- Pb₂HfSe₄ (space group I4/mmm, no. 139): DFT (r2SCAN) cell volume per atom 29 Å3/atom
- Mg2V3O8 (space group C2/m): DFT (r2SCAN) cell volume per atom 10 Å3/atom
- Fe₂AlB₂ MAB phase, ε_[100] = +2.4%, uniaxial: CHGNet 0.3.0 (machine-learned potential) cell volume per atom 9 Å3/atom [measured: unstrained Fe2AlB2 (Cmmm): volume = 9.28 Å³/atom (diffraction)]
- C₅H₅Cl₃Zr (space group P2₁/m, no. 11), pressure: 1.5 GPa: r2SCAN+D3(BJ) cell volume per atom 13 Å3/atom
- Cs₂SiH₆ (space group Fm-3m, no. 225): hybrid DFT (HSE06) cell volume per atom 17 Å3/atom
- Mg₂ZnBN₃ (space group P6₃/mmc, no. 194): DFT (r2SCAN) cell volume per atom 12 Å3/atom
- LiHgSeH (space group R-3m, no. 166): PBEsol+D3(BJ) (remark: doubtful: it relaxed to a cell whose proportions differ from the given one's by over 8%) cell volume per atom 16 Å3/atom
- Cu₂SnAs₂ (space group I-42d, no. 122): DFT-PBEsol cell volume per atom 20 Å3/atom
- HfAuCuIn (space group F-43m): DFT (LDA) cell volume per atom 17 Å3/atom
- TlHgNO3Cl2 (space group P63/mmc): SevenNet-l3i5 (machine-learned potential) cell volume per atom 22 Å3/atom
- Ga₅PAs₃Sb (space group Imm2, no. 44): r2SCAN+rVV10 cell volume per atom 23 Å3/atom
- Y₉Al₃SO₂ (space group P-3m1, no. 164), ε_[0001] = -0.75%, uniaxial: PET-OMat-S (machine-learned potential) cell volume per atom 23 Å3/atom
- C6H2F4 (space group P21/c), at 8 GPa: HSE06+D3(BJ) cell volume per atom 9 Å3/atom [measured: C6H2F4 (P21/c) at ambient pressure: volume = 11.81 Å³/atom (173 K, diffraction)]
- Mg₄Au₃Sb (space group I4/mmm, no. 139): BEEF-vdW cell volume per atom 20 Å3/atom
- Ta2GaC MAX phase (space group P63/mmc), +1.5% uniaxial strain along [1-100]: DFT (r2SCAN) cell volume per atom 14 Å3/atom
- Ta₅Rh (space group Cmmm, no. 65), ε_[100] = +3%, uniaxial: hybrid DFT (HSE06) cell volume per atom 17 Å3/atom
- Ag₂CuAu₉ (space group C2/m, no. 12), (100) plane strained biaxially by +0.75%: EAM (force field) cell volume per atom 17 Å3/atom
- Ta₄AlPb (space group I422, no. 97): DFT (LDA) cell volume per atom 18 Å3/atom
- PbGe₃SSe₃ (space group Cm, no. 8): PET-OMat-S (machine-learned potential) cell volume per atom 25 Å3/atom
- Ba₂SrCaS₄ (space group Cmmm, no. 65): DFT (r2SCAN) cell volume per atom 30 Å3/atom
- CuInSn₆ (space group R-3, no. 148): DFT (LDA) cell volume per atom 25 Å3/atom
- CO₂ (space group Pbcn, no. 60), pressure: 0.5 GPa: rev-vdW-DF2 cell volume per atom 14 Å3/atom [measured: CO2 (Pa-3) at ambient pressure: volume = 14.82 Å³/atom (150 K, diffraction)]
- AlZrSc₅Sn (space group Amm2, no. 38): DFT (r2SCAN) cell volume per atom 22 Å3/atom
- VSi (space group P213): HISS cell volume per atom 13 Å3/atom